Computed values

When InAu2Sb (space group Pm) (-0.75% uniaxial strain along [010]) is calculated with r2SCAN+SOC, the cell volume per atom is 21.9 Å3/atom.

We ran rVV10 on Hf₂Se₃Te₃Ti (space group No. 156) (+4.5% [112̄0] uniaxial strain) and found that its cell volume per atom is 28.2 Å3/atom.

We ran HSE06 on Hg₇S₅SeTe (space group No. 160) (remark: doubtful) and found that its density of states within about 0.4 eV of the Fermi energy is 0.262 states/eV per atom.

When ordered W₀.₅Mo₀.₅Si₂ (space group No. 123) is calculated with PBEsol, the c-axis resistivity scaling figure of merit (ρ0λ) is 41.76 10⁻¹⁶ Ω m².

When Li₃TaTe₄ (space group No. 215) is calculated with r2SCAN (remark: without LO-TO splitting), the maximum zone-center phonon frequency (no LO-TO splitting) is 354 cm^-1.

We ran r2SCAN+rVV10 on ordered PbSe₀.₂₅Te₀.₇₅ (space group No. 123) (-3% (110) biaxial strain) and found that its computed bandgap is 0.37 eV.

When stishovite (silica) (space group No. 136) (-3% [100] uniaxial strain) is calculated with BKS (force field), the E(ε) − E(0) is 11.34 meV atom⁻¹ and the σ (uniaxial, tension positive) is -15.80 GPa.

As measured, SrCO3 (Pnma) has a volume of 12.95 Å³/atom (diffraction). We ran SevenNet-0 (machine-learned potential) on SrCO3 (space group C2/m) and found that its cell volume per atom is 14.0 Å3/atom.

Experiment gives unstrained MoB (I41/amd) a volume of 10.23 Å³/atom (diffraction). We ran LAK on beta-molybdenum monoboride (space group No. 63) (-0.5% (010) biaxial strain) and found that its cell volume per atom is 10.5 Å3/atom.

When ordered CdS₀.₈Te₀.₂ (space group No. 160) is calculated with r2SCAN+D3(BJ) (remark: doubtful: the gap is so narrow that the bands may be inverted), the hole conductivity effective mass (directional harmonic mean) is 0.268 m₀.

When B₂MoRe (space group No. 38) (lattice fixed to that of ReCrB₂) is calculated with PBEsol, the lowest optical-branch frequency at the BZ center (negative for an imaginary mode) is 200.4 cm^-1.

Measurements on SnO2 (P42/mnm) find a volume of 11.91 Å³/atom (diffraction). When tin dioxide (space group No. 4) is calculated with PET-OMAD-S (machine-learned potential), the cell volume per atom is 21.6 Å3/atom.

When Co₃CuTi₄ (space group No. 47) is calculated with EAM (force field), the modulus of rigidity (Hill average) is 30.62 GPa, the VRH-averaged elastic modulus E is 84.94 GPa, the Poisson's ratio νH in the Hill approximation is 0.387, the longitudinal sound velocity vl (polycrystalline) is 5.149 km/s, the vt (polycrystal) is 2.211 km/s and the Debye temperature ΘD from the average sound velocity is 306.4 K.

When Ir2SOCl2 (space group Pm) is calculated with HSE06+D3, the cell volume per atom is 17.6 Å3/atom.

We ran vdW-DF2 on ordered ZnS₀.₅Se₀.₅ (space group No. 8) and found that its cell volume per atom is 23.6 Å3/atom.

We ran PBEsol on Cl₆Cs₂MgPb (space group No. 225) and found that its computed direct gap Eg,dir is 3.988 eV.

Experiment gives CaMoO4 (I41/a) a volume of 12.98 Å³/atom (diffraction). We ran PET-OMat-S (machine-learned potential) on calcium molybdate (space group No. 13) and found that its cell volume per atom is 13.4 Å3/atom.

When Ba4PtP (space group P2/m) is calculated with MACE-MPA-0 (machine-learned potential), the modulus of rigidity (Hill average) is 5.28 GPa, the VRH-averaged elastic modulus E is 13.47 GPa, the Poisson's ratio νH in the Hill approximation is 0.277, the longitudinal sound velocity vl (polycrystalline) is 1.972 km/s, the vt (polycrystal) is 1.096 km/s and the Debye temperature ΘD from the average sound velocity is 99.41 K.

We ran LDA on ordered Ge₀.₅Si₂.₅C (space group No. 25) (+3.6% [100] uniaxial strain) (remark: without LO-TO splitting) and found that its maximum zone-center phonon frequency (no LO-TO splitting) is 657 cm^-1.

We ran r2SCAN on ordered Ge₀.₁₂₅Si₀.₈₇₅ (space group No. 146) (lattice fixed to that of SnSi₇) and found that its average nearest-neighbor distance is 2.345 Å and its mean distance between the germanium site and the 5 closest atoms is 2.659 Å.

We ran SCAN on Y2Sc2GaN5 (space group Immm) (remark: doubtful: it includes the strain energy of another functional's geometry) and found that its formation energy from the elements is -1.60 eV/atom.

We ran r2SCAN on Al₄AuCa₂Pt₅ (space group No. 65) (-0.75% [001] uniaxial strain) (remark: doubtful) and found that its density of states within about 0.4 eV of the Fermi energy is 0.273 states/eV per atom.

When CuAg (space group P6/mmm) (on the lattice of CuIn) is calculated with r2SCAN, the density of states within about 0.2 eV of the Fermi energy is 0.305 states/eV per atom.

When Ba2P (space group I41/amd) is calculated with HSE06, the computed bandgap is 0.00 eV.